{"compound": "RuPd", "space_group": "P-3m1", "method": "LDA", "energy of formation [eV per atom]": 0.04}
{"compound": "BaPt2Zn4", "space_group": "I4/mmm", "method": "HSE03", "calculated band gap [eV]": 0.00}
{"compound": "TaGeSi", "space_group": "C2/m", "method": "r²SCAN", "volume [Å³ per atom]": 15.3}
{"compound": "TaNbV3", "space_group": "Cm", "system": "at 3 GPa", "method": "PBEsol", "volume [Å³ per atom]": 14.7}
{"compound": "HfZr2S6", "space_group": "C2/m", "method": "PET-OMat-S+D3(BJ) (machine-learned potential)", "volume [Å³ per atom]": 21.8}
{"compound": "Ruddlesden-Popper Ba2ZrO4", "space_group": "I4/mmm", "system": "at 6 GPa", "method": "r²SCAN", "calculated smallest direct gap [eV]": 3.800}
{"compound": "rhombohedral Mg3Zn2S5", "space_group": "R3m", "method": "HSE12", "calculated smallest direct gap [eV]": 4.025}
{"compound": "tetragonal LaYO2Se", "space_group": "I4mm", "method": "r²SCAN", "lattice constant a [Å]": 3.920, "lattice constant c [Å]": 12.47, "density [g/cm³]": 5.873, "mean distance to the nearest neighbour [Å]": 2.485, "mean distance from Se to its 22 nearest neighbours [Å]": 3.672}
{"compound": "orthorhombic V6Zn2C", "space_group": "Immm", "system": "lattice parameters set to V6Al2C values", "method": "HSE06", "calculated band gap [eV]": 0.00}
{"compound": "HfPtS4", "space_group": "P-3m1", "system": "-1% biaxial strain in the (0001) plane", "method": "SevenNet-0+D3(BJ) (machine-learned potential)", "energy relative to the unstrained cell [meV/atom]": 1.824, "mean in-plane stress, positive in tension [GPa]": -1.514}
{"compound": "W2Ta", "space_group": "Cmmm", "method": "PET-OMat-S (machine-learned potential)", "volume [Å³ per atom]": 16.8}
{"compound": "cubic HfAuMg2", "space_group": "F-43m", "method": "SevenNet-l3i5 (machine-learned potential)", "bulk modulus [GPa]": 91}
{"compound": "tetragonal Co2MnAl", "space_group": "P4/mmm", "method": "HSE12s", "remark": "doubtful", "volume [Å³ per atom]": 14.4}
{"compound": "rhombohedral Ca2SbI", "space_group": "R-3m", "method": "PBEsol", "hole mass (harmonic mean over directions) [m_e]": 0.455, "shear modulus (Hill average) [GPa]": 16.15, "Young's modulus (Hill average) [GPa]": 40.62, "elastic constant C11 [GPa]": 54.37, "elastic constant C12 [GPa]": 18.49}
{"compound": "trigonal Nb5MoCN5", "space_group": "P3m1", "method": "PBEsol", "lowest optical phonon at the zone centre (negative if imaginary) [cm⁻¹]": 90.90}
{"compound": "monoclinic Y2Ag2Se3S", "space_group": "Cm", "system": "at 6 GPa", "method": "PBEsol", "calculated smallest direct gap [eV]": 1.369}
{"compound": "monoclinic Ca2Mn2Rh2As3P", "space_group": "C2", "method": "r²SCAN", "density of states within about 0.4 eV of the Fermi level [states/eV per atom]": 0.503, "highest zone-centre vibration of the computed cell [cm⁻¹]": 411.1, "energy of mixing from CaMnRhP2 and CaMnRhAs2 in the I-4m2 structure [meV/atom]": -0.320}
{"compound": "triclinic ZnIn3AsS4", "space_group": "P1", "method": "r²SCAN", "mean electron mass [electron masses]": 0.18}
{"compound": "orthorhombic Ta2NbAsP2", "space_group": "Amm2", "system": "-3% [001] uniaxial strain", "method": "rev-vdW-DF2", "volume [Å³ per atom]": 16.3}
{"compound": "monoclinic K3RbLi2Bi2", "space_group": "Pm", "method": "MACE-MPA-0 (machine-learned potential)", "energy of formation [eV per atom]": -0.40}
{"compound": "rhombohedral AlSc2Ga2N5", "space_group": "R-3m", "method": "PBEsol", "energy of formation [eV per atom]": -1.14}
{"compound": "cubic Pt7Al", "space_group": "Fm-3m", "method": "PBEsol", "shear modulus (Hill average) [GPa]": 77.69, "Young's modulus (Hill average) [GPa]": 212.7, "elastic constant C11 [GPa]": 352.9, "elastic constant C12 [GPa]": 229.6, "elastic constant C44 [GPa]": 90.64, "Poisson's ratio (Hill average)": 0.369}
{"compound": "trigonal BiSF", "space_group": "P3m1", "method": "HSE06+D3", "remark": "doubtful: it relaxed to a cell whose proportions differ from the given one's by over 8%", "lowest optical phonon at the zone centre (negative if imaginary) [cm⁻¹]": 115.2}
{"compound": "tetragonal MgSe", "space_group": "P4_2/mnm", "system": "+0.8% biaxial strain parallel to (100)", "method": "HSE06", "calculated band gap [eV]": 3.59, "experiment": "unstrained MgSe (zincblende, F-43m): band gap 4.0 eV"}
{"compound": "rhombohedral Pb3PtS7Te", "space_group": "R3m", "method": "MACE-MPA-0 (machine-learned potential)", "energy of formation [eV per atom]": -0.15}
{"compound": "rhombohedral HgZnTe2", "space_group": "R3m", "method": "LAK", "calculated smallest direct gap [eV]": 0.217}
{"compound": "BeZn3O4", "space_group": "I-42m", "method": "MS-PBEl", "volume [Å³ per atom]": 10.6}
{"compound": "tilasite (CaMgAsO4F)", "method": "PET-MAD-S 1.6 (machine-learned potential)", "volume [Å³ per atom]": 12.1, "experiment": "volume 12.11 Å³/atom (diffraction)"}
{"compound": "tetragonal NbRh2Hg", "space_group": "I4/mmm", "system": "-2% biaxial strain parallel to (001)", "method": "HSE06", "calculated band gap [eV]": 0.00}
{"compound": "tetragonal Ba2In2O5", "space_group": "P4/mmm", "method": "r²SCAN", "calculated band gap [eV]": 0.73, "experiment": "Ba2In2O5 (Ima2): optical gap 2.94 eV (at an unstated temperature, by diffuse reflectance spectroscopy, on a polycrystal)"}
{"compound": "tetragonal BaAgGaSn2", "space_group": "I-4m2", "method": "LDA", "calculated band gap [eV]": 0.00}
{"compound": "cubic Mg3PBr3", "space_group": "Pm-3m", "method": "SCAN+rVV10", "energy of formation [eV per atom]": -1.40}